DFT results

Y2FeAlO6 (Fm-3m, no. 225), under 20 GPa pressure; MACE-MPA-0 (machine-learned potential); volume 10.0 Å³ per atom
FeCoPdNi (Pmmm, no. 47), ε_[100] = -3%, uniaxial; MACE-MPA-0 (machine-learned potential); volume 12.5 Å³ per atom
Si4GeC2Sn (Pm, no. 6), ordering with Pm symmetry, 57% of pairs unlike; PBE; volume 16.9 Å³ per atom
PbSnO2S (P4/mmm); PBEsol; volume 17.3 Å³ per atom
delafossite InCuO2, under 1.5 GPa pressure; MACE-MPA-0+D3(BJ) (machine-learned potential); volume 13.9 Å³ per atom [lab value: InCuO2 (R-3m) at ambient pressure: volume = 13.60 Å³/atom (diffraction)]
NiS (Fm-3m, no. 225), +1% equibiaxial strain in (001); BLYP; volume 14.5 Å³ per atom [lab value: unstrained NiS (R3m): volume = 14.02 Å³/atom (diffraction)]
Ru2Pd2GeSi3 (Pm, no. 6); PET-OMat-S (machine-learned potential); volume 14.7 Å³ per atom
YLaN2 (P4/mmm); PET-MAD-S 1.6 (machine-learned potential); volume 16.5 Å³ per atom
BaSrZn2O2S2 (Amm2), -2.25% biaxial strain in the (001) plane; PBEsol; volume 17.5 Å³ per atom
Hg2ZnSeTe2 (I-4m2, no. 119); SevenNet-l3i5 (machine-learned potential); volume 32.3 Å³ per atom
LiCaPb2 (F-43m); PW91; volume 29.0 Å³ per atom
A15 Mo3Ga (Pm-3n, no. 223), +1.5% equibiaxial strain in (001); PBE; volume 15.6 Å³ per atom [lab value: unstrained Mo3Ga (Pm-3n): volume = 15.11 Å³/atom (300 K, diffraction)]
TaMo (Cmmm, no. 65); PET-OMAD-S (machine-learned potential); volume 16.4 Å³ per atom
Pb3ZrNb2O9 (P4mm, no. 99), ε_[001] = +1.6%, uniaxial; r2SCAN; volume 14.0 Å³ per atom
Ni (Im-3m); PBE; volume 11.0 Å³ per atom [lab value: Ni (Fm-3m): volume = 10.94 Å³/atom (293 K, diffraction)]
Ca3Hf3Al2C2 (P-4m2, no. 115), ε_[110] = -0.5%, uniaxial; PBE; volume 20.5 Å³ per atom
Fe9Co5Ni2 (P4/mmm, no. 123), ε_[100] = -3.6%, uniaxial; PBEsol; volume 10.9 Å³ per atom
KLiTa2O6 (R3, no. 146), ε_[0001] = +2%, uniaxial; PBEsol; volume 12.5 Å³ per atom
AlB5N6 (P-62m, no. 189), ε_[1-100] = -1.5%, uniaxial; GFN1-xTB (tight binding); volume 10.2 Å³ per atom
ZnSnO3 (P2/c); MACE-MPA-0 (machine-learned potential); volume 11.7 Å³ per atom
BaCu2O2 (I41/amd, no. 141); rigid-ion Morse (force field) (remark: doubtful: it relaxed to a cell whose proportions differ from the given one's by over 8%); volume 16.0 Å³ per atom [lab value: volume = 16.48 Å³/atom (diffraction)]
CaCu5-type YCu5 (P6/mmm, no. 191); PET-OMAD-S (machine-learned potential); volume 14.3 Å³ per atom [lab value: volume = 14.81 Å³/atom (diffraction)]
ScIn2AlO6 (R3), at 5 GPa; PET-OMat-S (machine-learned potential); volume 11.4 Å³ per atom
Sn2Ge2SeS2Te (P1, no. 1); MACE-MPA-0 (machine-learned potential); volume 27.0 Å³ per atom
ordered Sc0.8In0.2N (I4/mmm, no. 139), +1.5% equibiaxial strain in (001); SevenNet-l3i5+D3(BJ) (machine-learned potential); volume 11.8 Å³ per atom
CsICl2 (R-3m); LDA; volume 31.2 Å³ per atom [lab value: volume = 35.27 Å³/atom (diffraction)]
In6AlAs4Sb3 (R3m, no. 160); PBEsol; volume 30.6 Å³ per atom
Cu2ZnO4 (I41/a, no. 88), -0.5% equibiaxial strain in (110); PET-OMAD-S (machine-learned potential); volume 10.1 Å³ per atom
Sr2Zr2As3Cl3 (Amm2); PBE; volume 27.2 Å³ per atom
MgCo2O4 (Pmmn, no. 59); PBE; volume 9.8 Å³ per atom
Ti2V2Si3Hf (Pmmm); PBEsol; volume 14.5 Å³ per atom
NbTi2Si6 (C222, no. 21), ε_[010] = +1.5%, uniaxial; PET-OMAD-S (machine-learned potential); volume 14.1 Å³ per atom